Calculated properties

trigonal GePb₆Sn₅ in P3m1, no. 156 by PET-MAD-S 1.6 (machine-learned potential) (remark: without LO-TO splitting) -> highest Γ-point phonon frequency 189 cm-1
monoclinic Nb₂NiO₆ in C2/m, no. 12 by hybrid DFT (HSE06) (remark: without LO-TO splitting) -> highest Γ-point phonon frequency 888 cm-1; vs expt.: Nb2NiO6 (columbite, orthorhombic, Pbcn): highest zone-centre phonon 882 cm⁻¹ (powder, 300 K, micro-Raman)